Calculated properties

monoclinic Nb2Ti3C5(100) surface in C2/m, 4.4-Å-thick slab by DFT-PBEsol => theoretical band gap E_g 0.00 eV
rhombohedral Ta2Mo5(0001) surface in R-3m, 6.4-Å-thick slab by HSEsol+SOC => theoretical band gap E_g 0.00 eV
monoclinic Ta2Mo2C3(010) surface in C2/m, 7.7-Å-thick slab by DFT-HSE06 => theoretical band gap E_g 0.00 eV
monoclinic RaPtBr5Cl in Cm by DFT-HSE06 => theoretical band gap E_g 2.09 eV
rhombohedral Ga3AlP3Sb(11-20) surface in R3m, 6.0-Å-thick slab by mBEEF => theoretical band gap E_g 0.55 eV
Ca2GaSi in Amm2, (110) surface, 8.9 Å film by DFT-HSE06 => theoretical band gap E_g 0.00 eV
orthorhombic Lu2ZrO5 in Cmcm by HISS+SOC => theoretical band gap E_g 6.51 eV
rhombohedral Ag3AuSe2(10-10) surface in R32, 8.4-Å-thick slab by DFT-HSE06 => theoretical band gap E_g 1.16 eV; vs experiment: bulk Ag3AuSe2 (I4132): band gap 0.9 eV (powder, diffuse reflectance)
rhombohedral SrCaRhGa(11-20) surface in R3m, 10.6-Å-thick slab by DFT-HSE06 => theoretical band gap E_g 0.00 eV
trigonal Li2SiF6 in P321 by r2SCAN+D3(BJ) => theoretical band gap E_g 9.69 eV
monoclinic PtTe2 in C2/m, 2D sheet, 1L by rVV10 => theoretical band gap E_g 0.62 eV; vs experiment: PtTe2 (1T monolayer, P-3m1): band gap 0.51 eV (monolayer, film, scanning tunneling spectroscopy)
tetragonal BaZn2Si2(100) surface in I4/mmm, 4.4-Å-thick slab by HISS+SOC => theoretical band gap E_g 0.00 eV
rhombohedral RuNi2Cu2(11-20) surface in R-3m, 8.9-Å-thick slab by DFT-HSE06 => theoretical band gap E_g 0.00 eV
rhombohedral GeS(11-20) surface in R3m, 5.6-Å-thick slab by HSE06@PBE => theoretical band gap E_g 0.99 eV; vs experiment: bulk GeS (orthorhombic, Pnma): band gap 1.8 eV
monoclinic Zr6C3O2(110) surface in C2/m, 14.1-Å-thick slab by DFT (LDA) => theoretical band gap E_g 0.00 eV
tetragonal Ca2Au2Zn(100) surface in P4/mbm, 7.3-Å-thick slab by DFT-r2SCAN => theoretical band gap E_g 0.00 eV